DFT results

Q: What does vdW-DF-cx give for SnSTe in P3m1 (under an applied pressure of 2 GPa)?
A: The density of states within about 0.4 eV of the Fermi level is 0.406 states/eV per atom.

Task: estimate the HSE06@PBE result for ordered Ga<sub>0.75</sub>Al<sub>0.25</sub>N in Cm.
Answer: computed band gap 3.8 eV
As measured, Ga0.75Al0.25N (alloy, P63mc) has a band gap of 3.95 eV (film, 106 nm, 300 K, spectroscopic ellipsometry).